We ran PBE on ordered Hf0.5Ti0.5N (P4/mmm, no. 123) and found that its electronic density of states near the Fermi level (within about 0.2 eV) is 0.421 states/eV per atom and its mean magnitude of the group velocity on the Fermi surface is 7.173 10⁵ m/s.
We ran revTPSS on indium sodium oxide (InNaO) (P4/mmm, no. 123) (-1.5% (001) biaxial strain) and found that its electronic density of states near the Fermi level (within about 0.2 eV) is 0.220 states/eV per atom and its mean magnitude of the group velocity on the Fermi surface is 5.582 10⁵ m/s.
We ran PBE on Ru (Fm-3m, no. 225) and found that its electronic density of states near the Fermi level (within about 0.2 eV) is 1.117 states/eV per atom and its mean magnitude of the group velocity on the Fermi surface is 6.645 10⁵ m/s.
When Cd2AsI (P3m1, no. 156) (keeping the Hg2AsI lattice) is calculated with PW91, the electronic density of states near the Fermi level (within about 0.2 eV) is 0.176 states/eV per atom and the mean magnitude of the group velocity on the Fermi surface is 4.366 10⁵ m/s.
When InNbP2Cl2 (P2/m) is calculated with PBE+D3(BJ) (remark: doubtful), the electronic density of states near the Fermi level (within about 0.2 eV) is 0.535 states/eV per atom.
We ran r2SCAN on L12 SnPt3 (-2.25% (110) biaxial strain) and found that its electronic density of states near the Fermi level (within about 0.2 eV) is 0.283 states/eV per atom, its mean magnitude of the group velocity on the Fermi surface is 3.308 10⁵ m/s, its energy difference ΔE with respect to the unstrained lattice is 14.27 meV atom⁻¹ and its average in-plane stress (tensile positive) is -6.038 GPa.
In the lab, Ni (Fm-3m) at ambient pressure shows an ordered moment of 0.6 μB (for Ni, reduced to saturation at 0 K). We ran WC on Ni (Fd-3m, no. 227) (at p = 4.5 GPa) and found that its electronic density of states near the Fermi level (within about 0.2 eV) is 2.039 states/eV per atom, its degree of spin polarisation around EF is -60.77 %, its highest spin magnetic moment among all atomic sites is 0.540 Bohr magnetons and its enthalpy referenced to the hcp (A3) phase is 237.0 meV atom⁻¹.
When cobalt boride (CoB) (Pnma, no. 62) is calculated with r2SCAN (remark: doubtful), the electronic density of states near the Fermi level (within about 0.2 eV) is 0.181 states/eV per atom.
We ran r2SCAN on VC (P-6m2) (-1% biaxial strain in the (0001) plane) and found that its electronic density of states near the Fermi level (within about 0.2 eV) is 0.351 states/eV per atom, its mean magnitude of the group velocity on the Fermi surface is 3.797 10⁵ m/s, its degree of spin polarisation around EF is 4.63 %, its highest spin magnetic moment among all atomic sites is 0.770 Bohr magnetons, its energy difference ΔE with respect to the unstrained lattice is 3.779 meV atom⁻¹ and its average in-plane stress (tensile positive) is -6.253 GPa.
When the Cu-Al compound CuAl (Pm-3m, no. 221) (keeping the CuIn lattice) is calculated with AM05, the electronic density of states near the Fermi level (within about 0.2 eV) is 0.454 states/eV per atom and the mean magnitude of the group velocity on the Fermi surface is 9.218 10⁵ m/s.
We ran r2SCAN on the Nb-Ru-Al compound NbRu2Al (P4/mmm, no. 123) and found that its electronic density of states near the Fermi level (within about 0.2 eV) is 0.272 states/eV per atom and its mean magnitude of the group velocity on the Fermi surface is 4.504 10⁵ m/s.
When the Nb-W-Mo compound NbW2Mo3 (C2/m, no. 12) is calculated with rev-vdW-DF2, the electronic density of states near the Fermi level (within about 0.2 eV) is 0.469 states/eV per atom.